| Formula | Space group | Case | Theory | Remark | Result | lab value |
|---|---|---|---|---|---|---|
| wurtzite zinc telluride | P6_3mc | (10-10) biaxial strain, ε = +0.75% | r2SCAN | - | calculated band gap E_g 1.72 eV | ZnTe (P63mc): band gap 2.3 eV (nanostructure, micro-photoluminescence of single nanowires at room temperature) |
| TiCo2Al2 | I4/mmm | at 6 GPa | HSE06 | doubtful: it relaxed to a cell whose proportions differ from the given one's by over 8% | net spin moment 0.68 μB/atom | - |
| tetragonal HfTaMn2 | P4/mmm | - | PBEsol | doubtful: it relaxed to a cell whose proportions differ from the given one's by over 8% | average volume per atom 14.5 Å^3/atom | - |
| trigonal Sc2Cu3Zn | P-3m1 | - | PBEsol | - | bulk resistivity × MFP, basal plane 10.99 10⁻¹⁶ Ω m²; ρ_0 × λ (∥ c) 8.061 10⁻¹⁶ Ω m²; VRH Poisson's ratio 0.383; polycrystalline longitudinal sound velocity 4.709 km s⁻¹; S-wave velocity of the polycrystalline material 2.050 km s⁻¹; Debye temperature derived from elastic moduli 279.3 K | - |
| monoclinic Ca2MgPd2 | C2/m | - | r2SCAN | - | cell parameter a 7.311 Å; length of lattice vector b 8.889 Å; cell length c 4.312 Å; density 4.655 g/cm^3; mean NN distance 2.836 Å; mean Mg–neighbor distance (4 nearest neighbors) 2.665 Å | - |
| tetragonal LiSr2AsO | P4/mmm | - | LDA | - | average volume per atom 20.0 Å^3/atom | - |
| tetragonal Mg4AlSn | P4/mmm | - | PBEsol | - | bulk modulus B 42 GPa | - |
| tetragonal MgCu2SnSe4 | P-42m | - | LAK | doubtful: it includes the strain energy of another functional's geometry | ΔH_f -0.62 eV/atom | - |
| Rb2LaYO4 | P2/m | - | HSE06 | - | calculated band gap E_g 4.58 eV | - |
| Ga5C3N | P63mc | - | PET-MAD-S 1.6 (machine-learned potential) | - | single-crystal elastic constant C44 89.10 GPa; VRH Poisson's ratio 0.231; polycrystalline longitudinal sound velocity 6.835 km s⁻¹; S-wave velocity of the polycrystalline material 4.043 km s⁻¹; Debye temperature derived from elastic moduli 579.2 K | - |
| orthorhombic zinc tin trioxide (ZnSnO3) | Amm2 | - | vdW-DF-cx | doubtful | hole effective mass m_h* harmonically averaged over directions 1.505 m₀ | - |
| tetragonal Ti3MoC2N2 | P4mm | - | PET-OMAD-S (machine-learned potential) | - | ΔH_f -1.21 eV/atom | - |
| monoclinic Ru2Rh | C2/c | - | PBEsol | doubtful | direction-averaged Drude plasma frequency 6.352 eV | - |
| Mg4TeSe3 | Pm-3m | +1% biaxial strain in the (111) plane | HSE06 | - | calculated smallest valence-to-conduction band gap at the same k-point 1.887 eV; strain energy 1.748 meV per atom; avg. in-plane stress (+ = tension) 1.258 GPa | - |
| monoclinic K2Tl3InBr6 | C2 | (001) biaxial strain, ε = +0.5% | B3PW91 | - | calculated band gap E_g 3.71 eV | - |
| Sn2PbSi | P3m1 | at 1.5 GPa | r2SCAN | - | average volume per atom 31.5 Å^3/atom | - |
| rhombohedral PbAs2Te4 | R-3m | - | optB88-vdW | doubtful: the gap is so narrow that the bands may be inverted | hole effective mass m_h* harmonically averaged over directions 0.165 m₀ | - |
| orthorhombic Ca2IrRhN2 | Pmmm | using the Sr2IrRhN2 cell parameters | HSE06 | - | calculated band gap E_g 0.00 eV | - |
| tetragonal RhCo5 | P4/mmm | - | r2SCAN | - | density 9.588 g/cm^3; mean NN distance 2.487 Å; cell parameter a 2.565 Å; cell length c 10.47 Å; average of the 12 shortest interatomic distances from the Co site 2.521 Å | - |
| trigonal W2Se3Te | P3m1 | (0001) biaxial strain, ε = +3% | r2SCAN+rVV10 | without LO-TO splitting | highest phonon wavenumber at q = 0 (without LO–TO splitting) 292 cm⁻¹ | - |
| monoclinic nickel(II) niobate (NiNb2O6) | C2/m | - | vdW-DF | - | net spin moment 0.22 μB/atom | - |
| cubic MnRuPdAl | F-43m | - | mBEEF | not the ground state | calculated band gap E_g 0.00 eV | - |
| tetragonal ZrHf2Ru | P4mm | - | r2SCAN+SOC | - | average volume per atom 19.7 Å^3/atom | - |
| Hf2GeSb3 | P-4m2 | - | r2SCAN | doubtful | unscreened plasma frequency along c 2.010 eV; ρ_0 × λ (∥ c) 56.95 10⁻¹⁶ Ω m² | - |
| tetragonal Al5P2As3 | I-4m2 | - | optB86b-vdW | - | average volume per atom 22.2 Å^3/atom | - |
| Al5AsSb4 | Imm2 | at 0.5 GPa | PET-MAD-S 1.6 (machine-learned potential) | - | average volume per atom 27.9 Å^3/atom | - |
| Li3TeH | Pm-3m | - | PET-MAD-S 1.6 (machine-learned potential) | - | average volume per atom 14.9 Å^3/atom | - |
| Ge7Si | Cm | - | r2SCAN | without LO-TO splitting | highest phonon wavenumber at q = 0 (without LO–TO splitting) 393 cm⁻¹ | - |
| orthorhombic Ti4Pt4Sn3Si | Pmm2 | - | PBEsol | - | average volume per atom 18.7 Å^3/atom | - |
| monoclinic indium orthovanadate (InVO4) | P2/c | using the InTaO4 cell parameters | r2SCAN | - | calculated band gap E_g 1.84 eV | - |
| CsK2AsO4 | I-42m | at 2.5 GPa | PBEsol | - | lowest optical-branch frequency at the BZ center (negative for an imaginary mode) 56.69 cm⁻¹; mean electronic dielectric constant ε_∞ 2.802; long-wavelength index of refraction (isotropic average) 1.674; linear birefringence (e-ray index minus o-ray index) 0.000 | - |
| rhombohedral Er2SbSe | R-3m | - | PBEsol | - | density 8.359 g/cm^3; mean NN distance 2.966 Å; cell parameter a 4.221 Å; cell length c 20.68 Å; average of the 6 shortest interatomic distances from the Er site 2.985 Å | - |